Calculated properties

compound; symmetry; system; functional; remark; result; experimental value
CuNi₄Se₅; Pmma, orthorhombic; -; r2SCAN+rVV10; -; volume per atom 16.6 Å^3/atom; -
BiIn₂O₆Y; R3, rhombohedral; -; r2SCAN+rVV10; -; "density 7.52 g cm⁻³; ΔE vs. competing phases 58 meV atom⁻¹; cohesive energy 5.15 eV atom⁻¹"; -
Al₂HfN₃; P4₂/mmc, tetragonal; -; r²SCAN; -; heat of formation -1.45 eV atom⁻¹; -
FeAl2VO6; R3; -; r2SCAN+U; -; ΔE vs. competing phases 38 meV atom⁻¹; -
CoIr₄Mn₃; P6₃/mmc, hexagonal; -; r²SCAN; -; total magnetic moment per atom 0.00 μB/atom; -
(100)-oriented CuF₆KNi surface; F-43m, cubic; -; r2SCAN+U; -; surface energy γ 0.81 J/m2; -
Ga2RuO7; Pa-3; -; r2SCAN+rVV10; -; volume per atom 13.2 Å^3/atom; -
Cu₂FeHf; R3m, rhombohedral; -; r²SCAN; the magnetic order is undecided; total magnetic moment per atom 0.43 μB/atom; -
FePt2Cr2Te4; P3m1; -; r²SCAN; -; computed energy band gap 0.00 eV; -
Cu2TiO5; Imma; -; r²SCAN; -; heat of formation -1.46 eV atom⁻¹; -
LuO₃Rh perovskite; -; spin-paired calculation; r²SCAN; -; heat of formation -2.41 eV atom⁻¹; LuO3Rh (Pnma): formation enthalpy -1180 kJ/mol (at 298 K, by a solid-electrolyte electrochemical cell)
B₂MnOs₂; P-3m1, trigonal; -; r²SCAN; -; B0 244 GPa; -
CsF₁₃Zr₃; P6₃mc, hexagonal; -; r²SCAN; -; total magnetic moment per atom 0.00 μB/atom; -
MnAgAl2; P4/mmm; -; r²SCAN; -; volume per atom 15.0 Å^3/atom; -
NO₇Ta₂; C2/m, monoclinic; -; r2SCAN+rVV10; -; "maximum magnetic moment on an individual atom 0.39 μB; spontaneous magnetization 0.08 T; spin polarization ratio at the Fermi energy (absolute value) 99 %; energy by which FM order is favored over the best competing order 14 meV per magnetic atom"; -
CuLaO₃; Pm-3m, cubic; -; r²SCAN; -; computed smallest direct band-gap energy Eg,dir 0.98 eV; -
SeTa; P2₁/m, monoclinic; -; r2SCAN+rVV10; -; volume per atom 20.0 Å^3/atom; -
CrTaTi; C2, monoclinic; -; r²SCAN; -; volume per atom 16.2 Å^3/atom; -
CaCu₂O₃; Pmmn, orthorhombic; -; r2SCAN+U; -; "shear modulus 34 GPa; modulus of elasticity in tension 86 GPa"; -
magnesium telluride (MgTe); I-43m, cubic; (100) face; r2SCAN+rVV10; -; VBM depth below vacuum 6.08 eV; -
Al₂GeSb₂; P6₃/mmc, hexagonal; -; r2SCAN+rVV10; -; N(EF) 0.133 per eV per atom; -
vanadium dioxide (VO₂); C2/c, monoclinic; -; r2SCAN+U; the magnetic order is undecided; "maximum magnetic moment on an individual atom 1.50 μB; spontaneous magnetization 0.33 T; energy by which FM order is favored over the best competing order 0.9 meV per magnetic atom"; -
OSrTi; Amm2, orthorhombic; -; r²SCAN; -; heat of formation -1.80 eV atom⁻¹; -
RbNa2P; Fm-3m; -; LAK; -; "density 2.80 g cm⁻³; ΔE vs. competing phases 62 meV atom⁻¹"; -
Fe₂Ni₃O₈Sn; P2/m, monoclinic; -; r2SCAN+U; -; total magnetic moment per atom 0.00 μB/atom; -
SrCaAg2Bi2; P21/m; (101) surface; r2SCAN+rVV10; -; VBM depth below vacuum 3.37 eV; -
O₇SSrTa; P1, triclinic; -; r²SCAN; -; heat of formation -2.37 eV atom⁻¹; -
Mo₆N₂S₆Ti; R-3, rhombohedral; -; r²SCAN; -; total magnetic moment per atom 0.00 μB/atom; -
HfO₁₂W₄; I4/mmm, tetragonal; -; r2SCAN+U; -; B0 174 GPa; -
K2Ba3Nb2Re2O13; Cmcm; -; r²SCAN; -; "maximum magnetic moment on an individual atom 1.20 μB; spontaneous magnetization 0.00 T; spin polarization ratio at the Fermi energy (absolute value) 0.00 %; energy by which FM order is favored over the best competing order -164 meV per magnetic atom"; -
AgKNO₄Rb; P2, monoclinic; -; HSE; -; computed smallest direct band-gap energy Eg,dir 2.28 eV; -
Ag2ZnCoS3; Pm; -; r2SCAN+rVV10; -; volume per atom 17.5 Å^3/atom; -